First-principles data

| formula | symmetry | case | method | theoretical band gap [eV] | experiment |
|---|---|---|---|---|---|
| hexagonal Hf2S | P6_3/mmc | (10-10) surface plane, 11.6 Å slab | PBE | 0.00 | - |
| monoclinic MoW2S6 | Cm | - | optB88-vdW | 0.86 | - |
| SnGeBi4Te8 | C2/m | sheet, 1 layer | LDA | 0.70 | - |
| ZrSnS4 | P2/m | sheet, 1 layer | HSE06 | 1.19 | - |
| orthorhombic PtNiCo5Fe7 | Amm2 | - | PBEsol | 0.00 | - |
| orthorhombic SnSe | Pnma | sheet, 1L | HSE06@PBE | 1.45 | SnSe (alpha phase monolayer, staggered black-phosphorus type, Pnma): band gap = 2.12 eV (monolayer, film, 4.2 K, scanning tunneling spectroscopy) |
| orthorhombic AlYGe | Cmcm | (100) surface plane, 4.1 Å slab | LDA | 0.00 | - |
| Sc2AlN3 | I4/mmm | (001) surface, 6.5 Å film | RPBE | 0.80 | - |
| alpha-quartz SiO2 | P3_121 | (0001) surface plane, 9.1 Å slab | LDA | 3.63 | bulk SiO2 (quartz, P3121): band gap = 9.0 eV (approximate) |
| Cu3Au-type Pt3Mn | - | (111) surface plane, 11.3 Å slab | PBEsol | 0.00 | - |
| chalcopyrite SnZnP2 | I-42d | - | LDA | 0.83 | band gap = 1.45 eV (chalcopyrite, 300 K, direct, undoped) |
| B2 AlRu | - | (110) surface plane, 17.0 Å slab | PBE | 0.00 | bulk AlRu (Pm-3m): band gap = 0 eV (metallic, no gap) |
| Ge2SiP3 | Cm | sheet, 1 layer | HSE06@PBE | 2.46 | - |
| ZrO2 | Pca21 | (100) surface, 5.3 Å film | LDA | 3.63 | bulk ZrO2 (phase not stated): band gap = 5.8 eV |
| zincblende ZnS | F-43m | (110) surface plane, 15.1 Å slab | PBE0@PBE | 4.28 | bulk ZnS (F-43m): band gap = 3.7 eV (295 K, optical transmission) |
| InGaAl2N4 | Pm | - | PBE+SOC | 1.67 | - |